formula	symmetry	method	result	lab value
Rh3Zn2Sn	#164	PBEsol+SOC	electrical resistivity along the a axis at 300 K 4.4 uOhm cm; c-axis resistivity at 300 K 6.0 uOhm cm	-
hafnium (Hf)	#194	PBEsol+SOC	electrical resistivity along the a axis at 300 K 56 uOhm cm; c-axis resistivity at 300 K 62 uOhm cm	Hf (hexagonal, P63/mmc): resistivity = 32 μΩ cm (single crystal, in the basal plane, 273 K), resistivity = 32.7 μΩ cm (single crystal, along c, 273 K)
SrPt2Si	#180	DFT (r2SCAN)	electrical resistivity along the a axis at 300 K 61 uOhm cm; c-axis resistivity at 300 K 66 uOhm cm	-
LaMgPdGe2	#119	DFT (r2SCAN)	electrical resistivity along the a axis at 300 K 18 uOhm cm; c-axis resistivity at 300 K 26 uOhm cm	-
LaMg4Cu	#189	DFT (r2SCAN)	electrical resistivity along the a axis at 300 K 76 uOhm cm; c-axis resistivity at 300 K 19 uOhm cm	-
Ti3CAs	#63	DFT (r2SCAN)	electrical resistivity along the a axis at 300 K 21 uOhm cm; resistivity ρb at T = 300 K 56 uOhm cm; c-axis resistivity at 300 K 43 uOhm cm	-
orthorhombic ruthenium diboride	-	DFT (r2SCAN)	electrical resistivity along the a axis at 300 K 28 uOhm cm; resistivity ρb at T = 300 K 23 uOhm cm; c-axis resistivity at 300 K 39 uOhm cm	resistivity = 22.5 μΩ cm (orthorhombic layered, puckered boron honeycomb, 315 K, electrical transport)
La3Mg3In8	#71	DFT (r2SCAN)	electrical resistivity along the a axis at 300 K 45 uOhm cm; resistivity ρb at T = 300 K 37 uOhm cm; c-axis resistivity at 300 K 68 uOhm cm	-
Gd2B3C2	#65	DFT (PBEsol)	electrical resistivity along the a axis at 300 K 30 uOhm cm; resistivity ρb at T = 300 K 30 uOhm cm; c-axis resistivity at 300 K 43 uOhm cm	-
LaCuGe2	#63	DFT (r2SCAN)	electrical resistivity along the a axis at 300 K 28 uOhm cm; resistivity ρb at T = 300 K 70 uOhm cm; c-axis resistivity at 300 K 30 uOhm cm	-
Ni4Pd5	#139	DFT (PBEsol)	electrical resistivity along the a axis at 300 K 4.6 uOhm cm; c-axis resistivity at 300 K 3.9 uOhm cm	-
φ-AgIn2	I4/mcm	DFT (r2SCAN)	electrical resistivity along the a axis at 300 K 13 uOhm cm; c-axis resistivity at 300 K 14 uOhm cm	-
Ti3Ir2Ga3	P-62m	PBEsol+SOC	electrical resistivity along the a axis at 300 K 120 uOhm cm; c-axis resistivity at 300 K 57 uOhm cm	-
Ti8ON4	#115	DFT (r2SCAN)	electrical resistivity along the a axis at 300 K 90 uOhm cm; c-axis resistivity at 300 K 77 uOhm cm	-
YNiGa4	#63	DFT (r2SCAN)	electrical resistivity along the a axis at 300 K 16 uOhm cm; resistivity ρb at T = 300 K 36 uOhm cm; c-axis resistivity at 300 K 21 uOhm cm	-
Hf5Te4	#87	DFT (PBEsol)	electrical resistivity along the a axis at 300 K 72 uOhm cm; c-axis resistivity at 300 K 49 uOhm cm	-